DFT results

We ran MACE-MPA-0 (machine-learned potential) on YInGa₄Al₂N₈ (Cm) and found that its volume is 12.6 Å³ per atom. When ordered YInGa₁.₅Al₀.₅N₄ (Pm) is calculated with PET-MAD-S 1.6+D3(BJ) (machine-learned potential), the volume is 13.8 Å³ per atom. We ran MEAM (force field) on Mn₃Fe₄ (R3̄m) and found that its volume is 12.0 Å³ per atom. We ran PBEsol on AlBNSb (R3m) and found that its volume is 14.4 Å³ per atom. When Na₂CuAgCo₄O₈ (P1̄) is calculated with PET-OMAD-S (machine-learned potential), the volume is 9.6 Å³ per atom. Experiment gives GaP (F-43m) a volume of 20.24 Å³/atom (diffraction). We ran LDA on gallium(III) phosphide and found that its volume is 20.1 Å³ per atom. We ran r²SCAN+D3(BJ) on AlGa2N3 (Cmc21) and found that its volume is 10.9 Å³ per atom. When Sr₂TiSnO₆ (I4/m) is calculated with rigid-ion Morse (force field) (remark: doubtful), the volume is 12.7 Å³ per atom. We ran PET-OMat-S (machine-learned potential) on NbTaCo6 (P4/mmm) and found that its volume is 12.1 Å³ per atom. Experimentally, InN (P63mc) has a volume of 15.39 Å³/atom (diffraction). When indium(III) nitride (F4̄3m) is calculated with PET-MAD-S 1.6+D3(BJ) (machine-learned potential), the volume is 15.4 Å³ per atom. When Hf₃As₂ (C2/m) is calculated with SevenNet-l3i5 (machine-learned potential), the volume is 19.6 Å³ per atom. When ordered CdS₀.₅Se₀.₅ (P3m1) is calculated with PET-MAD-S 1.6 (machine-learned potential), the volume is 27.0 Å³ per atom. As measured, TiRh3 (Pm-3m) has a volume of 13.96 Å³/atom (diffraction). We ran PBE on TiRh₃ (Pm3̄m) and found that its volume is 14.3 Å³ per atom. We ran PBEsol on ordered Ge₂Sn₀.₅Si₀.₅N₄ (Pm) and found that its volume is 12.7 Å³ per atom. When La₂PtAlSi₂ (Imm2) is calculated with MACE-MPA-0 (machine-learned potential), the volume is 22.8 Å³ per atom. We ran MACE-MPA-0 (machine-learned potential) on Ba₂AsSbO₆ (P4/mmm) and found that its volume is 14.8 Å³ per atom.